Calculated properties

Experimentally, NaI (Fm-3m) has a highest zone-centre phonon of 115 cm⁻¹ (film, far-infrared transmission). PET-OMAD-S (machine-learned potential) predicts that rock-salt sodium iodide (remark: without LO-TO splitting) has a highest zone-center phonon of 113 cm⁻¹.

DFT-PBE predicts that NiBi (nickel bismuthide) in P6₃/mmc, #194 (lattice parameters set to NiSb values) has a density of states within about 0.2 eV of the Fermi level of 0.559 states/eV per atom, a mean Fermi velocity of 6.672 10⁵ m/s and a largest spin moment on one atom of 0.000 μB.